Calculations on TlPaF6 (R-3m) with HSE06 yield a calculated smallest direct gap of 5.49 eV and a density of 5.47 g cm⁻³.
With HSE06, we obtain for ThOTe (thorium oxide telluride) (P4/nmm, No. 129) a calculated smallest direct gap of 0.89 eV. Measurements on it find an optical gap of 1.45 eV (at an unstated temperature, by optical absorption, on a single crystal).